Q: What does rVV10 give for a 2D form of CdI2-type magnesium dichloride (1L)?
A: The computed bandgap energy is 5.96 eV.
Experimentally, bulk MgCl2 (R-3m) has a band gap of 7.5 eV (estimated from Cl K X-ray emission and absorption spectra).

Q: What does r²SCAN+rVV10 give for a sheet of PdTaNbS6 (space group Cm) (1 layer)?
A: The computed bandgap energy is 0.00 eV.

Q: What does LDA (VWN) give for a (111) surface slab of RuGe2 (roughly 14 Å in thickness, outermost Ge sites occupied by Si)?
A: The computed bandgap energy is 0.00 eV.

Q: What does PBE give for FeSi-type PtGa?
A: The computed bandgap energy is 0.00 eV.
Experiment gives it a band gap of 0 eV (B20, a metal, no gap).

Q: What does HSE06@PBE give for a 2D form of H4CdZnO4 (space group P2/m) (2-layer)?
A: The computed bandgap energy is 3.83 eV.

Q: What does PBE+D3(BJ) give for a 2D form of CuSnO2 (space group P4mm) (5-layer)?
A: The computed bandgap energy is 0.00 eV.

Q: What does PBEsol give for the (11-20) surface plane of SnGe2SeTe2 (space group P3m1) (film thickness 8.4 Å)?
A: The computed bandgap energy is 0.74 eV.

Task: estimate the PBE result for a (100) surface slab of Ta3Ga2 (roughly 10 Å in thickness, outermost Ga sites occupied by Pb).
Answer: computed bandgap energy 0.00 eV

Q: What does PBE give for the (10-10) surface plane of gallium(III) nitride (film thickness 5.6 Å)?
A: The computed bandgap energy is 1.80 eV.
Experimentally, bulk GaN (hexagonal, P63mc) has a band gap of 3.4 eV.

Task: estimate the PW91 result for HfZr3 (space group P63/mmc).
Answer: computed bandgap energy 0.00 eV

Task: estimate the PBEsol result for the (110) surface plane of chalcopyrite lithium indium selenide (film thickness 8.4 Å).
Answer: computed bandgap energy 1.85 eV
In the lab, bulk LiInSe2 (Pna21) shows a band gap of 2.85 eV.

Q: What does optB88-vdW give for the (11-20) surface plane of AuCd (space group R-3m) (film thickness 7.5 Å)?
A: The computed bandgap energy is 0.00 eV.

Q: What does HSE06@PBE give for the (010) surface plane of InGaAl2N4 (space group Cm) (film thickness 8.1 Å)?
A: The computed bandgap energy is 2.62 eV.

Q: What does HSE06@PBE give for the (110) surface plane of chalcopyrite AIS (film thickness 8.2 Å)?
A: The computed bandgap energy is 2.19 eV.
In experiments on bulk AgInS2 (chalcopyrite, I-42d), the band gap is 1.87 eV (direct).

Q: What does HSE03 give for Al4P3As (space group Amm2)?
A: The computed bandgap energy is 1.84 eV.

Task: estimate the PBE0@PBE result for zinc blende magnesia.
Answer: computed bandgap energy 5.80 eV
As measured, MgO (magnesia, Fm-3m) has a band gap of 7.8 eV.

Q: What does PBE give for the (100) surface plane of sodium tetraselenophosphate (space group P-42_1c) (film thickness 18.4 Å)?
A: The computed bandgap energy is 1.29 eV.

Task: estimate the PBE result for D019 Ti3Ga.
Answer: computed bandgap energy 0.00 eV

Q: What does PBE+D3(BJ) give for NaLiH2 (space group P4/mmm)?
A: The computed bandgap energy is 3.75 eV.

Task: estimate the HSE06@PBE result for a (001) surface slab of zirconium dioxide (~8 Å thick).
Answer: computed bandgap energy 4.97 eV

Task: estimate the HSE06@PBE result for Al8Te2Se3S3 (space group P3m1).
Answer: computed bandgap energy 1.17 eV

Task: estimate the PBEsol result for CoAgCu2 (space group P-6m2).
Answer: computed bandgap energy 0.00 eV

Q: What does optB88-vdW give for Cd4ZnS2Se3 (space group Imm2)?
A: The computed bandgap energy is 0.77 eV.

Task: estimate the PBE0@PBE result for a 2D form of PbSnO2 (space group P4/nmm) (2-layer).
Answer: computed bandgap energy 2.49 eV